DFT results

Q: What does SCAN+rVV10 give for Be2TeO [P-4m2]?
A: The average volume per atom is 13.4 Å3/atom.

Q: What does BEEF-vdW give for HfZrMoIr [F-43m]?
A: The compression modulus is 182 GPa.

Q: What does PET-OMat-S+D3(BJ) (machine-learned potential) give for CdI2-type SiS2 (under uniaxial strain of +0.5% in the [11-20] direction) (remark: without LO-TO splitting)?
A: The highest-frequency Γ mode without LO–TO splitting is 571 cm⁻¹.
As measured, unstrained SiS2 (bulk chain structure of edge-sharing tetrahedra, Ibam) has a highest zone-centre phonon of 630 cm⁻¹ (Raman).

Task: estimate the r²SCAN result for Sc5GaN6 [Pmmm].
Answer: average volume per atom 11.1 Å3/atom

Q: What does r²SCAN give for MgLu2O4 [Imma] (remark: doubtful)?
A: The hole effective mass (harmonic mean over directions) is 1.716 m_0.

Task: estimate the GGA-PBEsol result for RaSrSTe [R3m] (under uniaxial strain of +2% in the [0001] direction).
Answer: energy relative to the unstrained structure 1.875 meV per atom and tension-positive uniaxial stress 0.882 GPa

Q: What does r²SCAN give for PdPt3Sn4 [Pm]?
A: The ΔH_f is -0.54 eV atom⁻¹.

Task: estimate the r2SCAN+SOC result for RbKAuAs [Ama2].
Answer: average volume per atom 31.2 Å3/atom

Q: What does LDA give for CuAl2Se3I [Cm] (remark: doubtful: the result may owe much to the strain of another method's geometry)?
A: The calculated lowest direct bandgap is 1.054 eV.

Task: estimate the HSE12s result for ZrTiPbO2 [Cmcm] (remark: doubtful: the cell isn't fully relaxed).
Answer: net magnetization 0.24 μB per atom

Q: What does r²SCAN give for HfLu2Au [P4/mmm]?
A: The average volume per atom is 23.3 Å3/atom.

Task: estimate the vdW-DF-cx result for Ti2Mo2Se5Te3 [P3m1] (+3% biaxial strain in (0001), no Poisson relaxation).
Answer: N(E) within ~0.4 eV of E_F 0.387 states/eV per atom, energy relative to the unstrained structure 17.66 meV per atom and mean in-plane normal stress in the tension-positive convention 4.145 GPa